Calculations on YAlF6 [Fm-3m] (+1.5% biaxial strain in the (001) plane) with BLYP yield a mean atomic volume of 16.9 A^3/atom.
Calculations on NbPt₈Ta [P4/m] with HSE06 hybrid DFT yield a mean atomic volume of 15.5 A^3/atom.
Calculations on HfZrMoTe6 [P3m1] with r2SCAN+rVV10 yield a mean atomic volume of 28.6 A^3/atom.
Experimentally, GaN (P63mc) has a volume of 11.52 Å³/atom (diffraction). With GGA-PBEsol, we obtain for GaN [P4₂/mnm] a mean atomic volume of 11.9 A^3/atom.
Calculations on AlBN₂ [P4̄m2] (at 5 GPa) with DFT-LDA yield a mean atomic volume of 7.7 A^3/atom.
With rMS-RPBEl, we obtain for AlCr₆GaN₂ [Fm3̄m] a mean atomic volume of 11.1 A^3/atom.
Calculations on AgAlTe₃Zn [P1] with GGA-PBEsol yield a mean atomic volume of 29.3 A^3/atom.
With r2SCAN+D3(BJ), we obtain for AlGaAs2O8 [I-4m2] a mean atomic volume of 10.0 A^3/atom.